First-principles data

compound  space group  case  method  remark  result  experiment
AuZn₂SbO₆  Pmna  -  r2SCAN+rVV10  -  volume per atom 12 Å^3/atom  -
BeSO₄  I4̄  -  diffusion Monte Carlo on cohesion (with LDA's fixed nodes, against r2SCAN)  -  DMC correction to E_coh -0.14 eV per atom  -
BeZnCu₃O₅  Pmna  -  r2SCAN+U  -  volume per atom 10 Å^3/atom  -
CuCoMg  P4̄m2  -  r2SCAN  -  crystallographic density D_x 5.93 g cm⁻³; E_compound − E_competing phases 60 meV/atom; atomization energy per atom 3.46 eV per atom; DOS(E_F) 0.57 per eV per atom  -
TaRhBa₂O₆  Fm3̄m  -  r2SCAN  -  net magnetization 0.0 Bohr magnetons per atom  -
Cu₃P₂  Cmcm  -  the learned potential PET-MAD, at its own relaxed structure and not DFT's  -  MLIP-relaxed volume 13.84 Å^3/atom; MLFF-predicted E_form after MLFF relaxation -0.048 eV per atom; machine-learned force field energy above the hull of competing phases at MLFF-optimised geometries 65 meV/atom  -
Ga₃YO₆  P6₃/mmc  -  r2SCAN  -  net magnetization 0.0 Bohr magnetons per atom  -
PdMg  P4/mmm  -  r2SCAN  -  crystallographic density D_x 6.93 g cm⁻³; atomization energy per atom 3.62 eV per atom; DOS(E_F) 0.322 per eV per atom  -
AgTa₃Si  P4bm  -  r2SCAN  -  crystallographic density D_x 13.37 g cm⁻³; E_compound − E_competing phases 114 meV/atom; atomization energy per atom 6.55 eV per atom; DOS(E_F) 0.52 per eV per atom  -
Ir₅Ta₂Si  P4/mbm  no spin  r2SCAN  -  crystallographic density D_x 18.77 g cm⁻³; atomization energy per atom 7.67 eV per atom; DOS(E_F) 0.374 per eV per atom  -
ScPtTmO₅  Pbam  -  r2SCAN  4f moments left out  net magnetization 0.0 Bohr magnetons per atom  -
HfFe4Si2  Pnnm  (021) surface  r2SCAN  -  work function Φ 4.2 eV  -
Cu7In6TiO14  R-3  -  r2SCAN  -  modulus of rigidity 37 GPa; modulus of elasticity 101 GPa  -
MgTe  P6₄22  -  r2SCAN+rVV10  -  volume per atom 30 Å^3/atom  MgTe (P63mc): volume = 33.00 Å³/atom (diffraction)
Al₄Cu₂Fe₃Mg  P4/mmm  -  rev-vdW-DF2  the magnetic order is undecided  net magnetization 0.1 Bohr magnetons per atom  -
YRuO₆Cl  P2/m  -  r2SCAN+rVV10  the magnetic order is undecided  largest atomic magnetic moment 0.33 μB; μ_0M_s 0.08 T; Fermi-level spin polarization magnitude 100 %; energy change from FM to the most stable non-FM ordering 1 meV per magnetic atom  -
Co₂W₅Ti₃ (1 1 0) surface  P4/mmm  -  r2SCAN  -  surface energy 2.9 J/m²  -
LiHo3S4  Pm-3m  -  r2SCAN  4f moments left out  net magnetization 0.0 Bohr magnetons per atom  -
Lu4O5  Pbca  -  r2SCAN  -  crystallographic density D_x 9.26 g cm⁻³; E_compound − E_competing phases 62 meV/atom; atomization energy per atom 7.01 eV per atom  -
PdGeSb2S6  C2/m  -  r2SCAN+rVV10  -  volume per atom 24 Å^3/atom  -
Hg₂SiSF₆  Fd3̄m  -  HSE06  -  calculated band gap 3.9 eV  -
Nb₂NiN₄  Pbam  -  r2SCAN  -  crystallographic density D_x 7.24 g cm⁻³; E_compound − E_competing phases 151 meV/atom; atomization energy per atom 5.91 eV per atom; DOS(E_F) 0.20 per eV per atom  -
AlScB₂O₆  C2/c  -  r2SCAN  -  calculated band gap 5.0 eV  -
Ca3LaGaSb4  Immm  -  r2SCAN  -  enthalpy of formation -1.1 eV per atom  -
Nb₄RuBa₃LiO₁₅  Pmc2₁  -  r2SCAN  -  enthalpy of formation -2.8 eV per atom  -
Mo₃O₄F₄  P3m1  -  r2SCAN+rVV10  -  compression modulus 49 GPa  -
SnInNb₂  Pmm2  -  r2SCAN  -  volume per atom 21 Å^3/atom  -
Zr2Nb4Mn7  R-3m  -  r2SCAN  -  crystallographic density D_x 7.44 g cm⁻³; E_compound − E_competing phases 18 meV/atom; atomization energy per atom 4.67 eV per atom; DOS(E_F) 0.92 per eV per atom  -
Co6RhPt  Pmma  -  r2SCAN  -  largest atomic magnetic moment 2.04 μB; μ_0M_s 1.53 T; Fermi-level spin polarization magnitude 63 %; energy change from FM to the most stable non-FM ordering 83 meV per magnetic atom  -
InTiCo₂  Pmma  -  r2SCAN  -  compression modulus 118 GPa  -
RuB₃  Pmmn  -  r2SCAN  -  crystallographic density D_x 6.61 g cm⁻³; E_compound − E_competing phases 101 meV/atom; atomization energy per atom 6.35 eV per atom; DOS(E_F) 0.24 per eV per atom  -
TiV2O4  Imma  -  r2SCAN+U  -  net magnetization 0.0 Bohr magnetons per atom  -